GGA-PBE run on CaNiGa₂ [Cmcm, No. 63] finished: volume = 18 Å³/atom; vs lab value: volume 18.29 Å³/atom (293 K, diffraction)
r2SCAN meta-GGA run on Sc₃SnB [Pm3̄m, No. 221] finished: volume = 20 Å³/atom; vs lab value: volume 19.10 Å³/atom (diffraction)
HSE06 hybrid DFT run on KPd₂F₆ [R3̄, No. 148] finished: volume = 16 Å³/atom
r2SCAN meta-GGA run on K2CoH7 [Cmcm], no spin finished: volume = 12 Å³/atom
GGA-PBE run on YHBr₂ [P6₃/mmc, No. 194] finished: volume = 26 Å³/atom
r2SCAN meta-GGA run on MnFeGaO₄ [Imma, No. 74] finished: volume = 11 Å³/atom
GGA-PBE run on Sr(HF₂)F [P4/nmm, No. 129] finished: volume = 14 Å³/atom
r2SCAN+U run on MnWCl₅ [P2, No. 3] finished: volume = 27 Å³/atom
HSE06 hybrid DFT run on RbAg2PO4 [I-42m] finished: volume = 15 Å³/atom
r2SCAN+U+rVV10 run on Tl₇V₂O₂Br₈ [Immm, No. 71] finished: volume = 26 Å³/atom
r2SCAN+rVV10 run on LaNdSiS [I4̄m2, No. 119] finished: volume = 27 Å³/atom
r2SCAN+rVV10 run on CsLi₂SbS₄ [I4̄2m, No. 121] finished: volume = 26 Å³/atom
r2SCAN+rVV10 run on CoO(OH)·H₂O [P1, No. 1] finished: volume = 7 Å³/atom
r2SCAN meta-GGA run on Y₂ThMn₄Ge₄ [I4/mmm, No. 139] finished: volume = 20 Å³/atom
r2SCAN meta-GGA run on TlMnRhSe₃ [Cmcm, No. 63] finished: volume = 23 Å³/atom
r2SCAN+U run on MnVF₄ [P2₁/c, No. 14] finished: volume = 13 Å³/atom
r2SCAN meta-GGA run on Ni₂Be₉B [R3m, No. 160] finished: volume = 8 Å³/atom
r2SCAN meta-GGA run on CaAu₂Si₂ [I4/mmm, No. 139] finished: volume = 19 Å³/atom; vs lab value: volume 18.70 Å³/atom (diffraction)
r2SCAN+U run on RbMn2O3 [C2221] finished: volume = 16 Å³/atom
r2SCAN meta-GGA run on B2 LaMg [Pm3̄m, No. 221] finished: volume = 32 Å³/atom; vs lab value: volume 31.17 Å³/atom (diffraction)
r2SCAN+rVV10 run on HBO₂ [P2₁, No. 4] finished: volume = 6 Å³/atom; vs lab value: HBO2 (P21/c): volume 8.88 Å³/atom (diffraction)
r2SCAN+rVV10 run on Li4GeO4 [C2] finished: volume = 10 Å³/atom; vs lab value: Li4GeO4 (Cmcm): volume 9.60 Å³/atom (diffraction)
r2SCAN+U+rVV10 run on Tl₃V₂Br₉ [P3̄m1, No. 164] finished: volume = 29 Å³/atom
GGA-PBE run on Ca₄Ti₃O₁₀ [I4/mmm, No. 139] finished: volume = 12 Å³/atom